Calculated properties

B3PW91 run on Al4P3As in Amm2 finished: theoretical widest gap near the Fermi level = 2.524 eV, theoretical gap between filled and empty levels = 2.524 eV
DFT-HSE06 run on Ga7P3As4 in Imm2, neutral As vacancy (site 1 of 4), 28-atom cell finished: theoretical widest gap near the Fermi level = 0.439 eV, theoretical gap between filled and empty levels = 0.000 eV
DFT-PBEsol run on Al3In2P3As2 in Cm, substitutional Sn on the P site (next to 4 Al), 6.67% Sn finished: theoretical widest gap near the Fermi level = 0.924 eV, theoretical gap between filled and empty levels = 0.000 eV
LAK run on AlInAsSb in Pm finished: theoretical widest gap near the Fermi level = 0.948 eV, theoretical gap between filled and empty levels = 0.948 eV
N12-SX run on cubic double perovskite strontium aluminum tantalate finished: theoretical widest gap near the Fermi level = 5.366 eV, theoretical gap between filled and empty levels = 5.366 eV
DFT-r2SCAN run on RbK2TeH in P4/mmm, Cs substituting for Rb, 12.5% Cs finished: theoretical widest gap near the Fermi level = 3.088 eV, theoretical gap between filled and empty levels = 3.088 eV
DFT (LDA) run on Ga8P5As3 in R3m finished: theoretical widest gap near the Fermi level = 0.862 eV, theoretical gap between filled and empty levels = 0.862 eV
DFT-HSE06 run on SnSi6 in R3m, substitutional Ga on the Si site (site 7 of 12), 2.08% Ga finished: theoretical widest gap near the Fermi level = 0.459 eV, theoretical gap between filled and empty levels = 0.000 eV
B3PW91 run on Ba3In2O5Se in P4/mmm finished: theoretical widest gap near the Fermi level = 1.756 eV, theoretical gap between filled and empty levels = 1.756 eV
DFT-r2SCAN run on rutile stannic oxide in P4_2/mnm, substitutional As on the O site, 1 in 16 (remark: doubtful) finished: theoretical widest gap near the Fermi level = 0.324 eV [observed: undoped SnO2 (P42/mnm): band gap 3.47 eV (298 K)]
DFT-r2SCAN run on lead(II) squarate in I4_1/amd, neutral C vacancy (2-fold site), 36-atom cell finished: theoretical widest gap near the Fermi level = 1.892 eV, theoretical gap between filled and empty levels = 1.892 eV
r2SCAN0 run on MnMg2CaSe4 in Fmmm, substitutional Bi on the Se site (next to 1 Ca, 4 Mg and 1 Mn), 1 in 16 (remark: doubtful) finished: theoretical widest gap near the Fermi level = 1.284 eV
r2SCAN+D3(BJ) run on ilmenite-type zinc metagermanate in R-3, substitutional Be on the Zn site, 1 in 8 finished: theoretical widest gap near the Fermi level = 3.405 eV, theoretical gap between filled and empty levels = 3.405 eV
DFT-HSE06 run on Ti3SiO8 in P2/m, neutral antisite Ti on the Si sublattice, 48-atom cell finished: theoretical widest gap near the Fermi level = 3.205 eV, theoretical gap between filled and empty levels = 3.205 eV
r2SCAN50 run on cubic trizinc dinitride, substitutional Ge on the N site (site 1 of 2), 1 in 16 finished: theoretical widest gap near the Fermi level = 2.979 eV, theoretical gap between filled and empty levels = 2.979 eV, net spin moment of the cell = 1 μB, largest spin moment on one atom = 0.288 μB [observed: Zn3N2 (Ia-3): optical gap 1.28 eV (film, optical transmission)]
M06-SX run on Zn4Mg2S5Se in Cm, substitutional In on the Zn site (site 2 of 4), 1 in 12 finished: theoretical widest gap near the Fermi level = 2.211 eV, largest spin moment on one atom = 0.229 μB
HSE06+D3 run on IrTe6I3 in R-3c finished: theoretical widest gap near the Fermi level = 1.535 eV, theoretical gap between filled and empty levels = 1.535 eV
DFT-r2SCAN run on CaSrTe4 in P4/nbm, neutral Ca vacancy, 24-atom cell finished: theoretical widest gap near the Fermi level = 0.475 eV, theoretical gap between filled and empty levels = 0.000 eV
r2SCAN-L run on Ga8Te3Se5 in Pm, substitutional As on the Te site (site 1 of 3), 1 in 6 finished: theoretical widest gap near the Fermi level = 0.765 eV, theoretical gap between filled and empty levels = 0.000 eV
DFT-HSE06 run on Sr2ZnNSb in P21/m, Al substituting for Zn, 1 in 8 (remark: doubtful: a hybrid seldom loses a moment, so this one has probably kept a false state from its start) finished: theoretical widest gap near the Fermi level = 0.870 eV, theoretical gap between filled and empty levels = 0.000 eV, net spin moment of the cell = 0.000 μB, largest spin moment on one atom = 0.000 μB
DFT-PBEsol run on Ga2Ge2O7 in P2_1/c finished: theoretical widest gap near the Fermi level = 2.554 eV, theoretical gap between filled and empty levels = 2.554 eV
DSH run on brownmillerite In2Sr2O5 in Ima2, substitutional Mn on the In site (6-fold site), 1 in 8 finished: theoretical widest gap near the Fermi level = 4.226 eV, theoretical gap between filled and empty levels = 4.226 eV, net spin moment of the cell = 4 μB, largest spin moment on one atom = 3.643 μB
DFT-HSE06 run on Sn2PbCs2Te4 in C2/m finished: theoretical widest gap near the Fermi level = 1.103 eV, theoretical gap between filled and empty levels = 1.103 eV
HSE06+D3(BJ) run on ZrHf3S2Se6 in P3m1 finished: theoretical widest gap near the Fermi level = 0.977 eV, theoretical gap between filled and empty levels = 0.977 eV